{"formula": "NbCoCu", "sg": "Imma, no. 74", "case": "uniaxially strained by +1.2% along [001]", "xc": "PBEsol", "remark": "doubtful", "total magnetic moment per atom [Bohr magnetons per atom]": 0.05}
{"formula": "Fe4O3F5", "sg": "Amm2, no. 38", "xc": "r²SCAN", "total magnetic moment per atom [Bohr magnetons per atom]": 0.07}
{"formula": "K3NiFeO4", "sg": "Cmcm", "xc": "PBE+U", "total magnetic moment per atom [Bohr magnetons per atom]": 0.00}
{"formula": "CrNb3S6", "sg": "P6_322, no. 182", "case": "FM ordering", "xc": "PBE", "total magnetic moment per atom [Bohr magnetons per atom]": 0.30, "experiment": "CrNb3S6 (sqrt3 x sqrt3 Cr-intercalated 2H-NbS2, P6322): saturation moment per atom 0.29 μB (4.2 K, M(H) magnetometry)"}
{"formula": "Fe2Rh3In", "sg": "P-3m1, no. 164", "case": "under biaxial strain of +1% in the (11-20) plane, other dimensions fixed", "xc": "PBEsol", "total magnetic moment per atom [Bohr magnetons per atom]": 1.40}
{"formula": "FeCoPdCu", "sg": "Pmmm, no. 47", "case": "under biaxial strain of +3% in the (001) plane, other dimensions fixed", "xc": "PBEsol", "total magnetic moment per atom [Bohr magnetons per atom]": 1.25}
{"formula": "ZrNbCrN3", "sg": "Imm2, no. 44", "case": "-1.5% (001) biaxial strain", "xc": "PBEsol", "total magnetic moment per atom [Bohr magnetons per atom]": 0.34}
{"formula": "rhombohedral BiFeO3", "sg": "R3c", "case": "+1.5% biaxial strain in the (0001) plane", "xc": "PW91", "total magnetic moment per atom [Bohr magnetons per atom]": 0.00, "experiment": "BiFeO3 (perovskite): saturation moment per atom 0.01 μB (in a saturating field, 5 K, weak ferromagnetism of canted antiferromagnet, epitaxial film, SQUID magnetometry)"}
{"formula": "PtPdNi2", "sg": "C2/m, no. 12", "xc": "LAK", "total magnetic moment per atom [Bohr magnetons per atom]": 0.59}
{"formula": "RbCuGaN2", "sg": "P-4m2, no. 115", "case": "lattice parameters set to RbCuAlN2 values", "xc": "PBE", "total magnetic moment per atom [Bohr magnetons per atom]": 0.18}
{"formula": "CoHg5O6", "sg": "P3m1, no. 156", "xc": "HSEsol", "total magnetic moment per atom [Bohr magnetons per atom]": 0.25}
{"formula": "full-Heusler Co2FeAl", "case": "uniaxially strained by +0.5% along [001]", "xc": "vdW-DF-cx", "total magnetic moment per atom [Bohr magnetons per atom]": 1.24, "experiment": "unstrained Co2FeAl (Fm-3m): saturation moment per atom 1.32 μB (low temperature compared to Tc, SQUID magnetometry)"}